Calculations on Sn₂Ni₃Cu₂ in C2/m, #12 with r2SCAN yield a theoretical bandgap of 0.00 eV.
With rev-vdW-DF2, we obtain for h-boron nitride in P6₃/mmc, #194 (+1% uniaxial strain parallel to [11̄00]) an energy relative to the unstrained structure of 2.234 meV atom⁻¹ and a tension-positive uniaxial stress of 8.227 GPa.
In the lab, FeB (beta-FeB type, Pnma) shows a saturation moment per atom of 0.55 μB (4 K, magnetometry). Calculations on FeB (iron monoboride) in Pnma, #62 (↑↓↑↓ spin order) with LDA yield a magnetic moment per atom of 0.00 Bohr magnetons per atom.
Measurements on unstrained Ag (Fm-3m) find a volume of 17.05 Å³/atom (293 K, diffraction). Calculations on fcc silver (under biaxial strain of +0.75% in the (111) plane) with SCC-DFTB (tight binding) yield a volume per atom of 19.4 A^3/atom.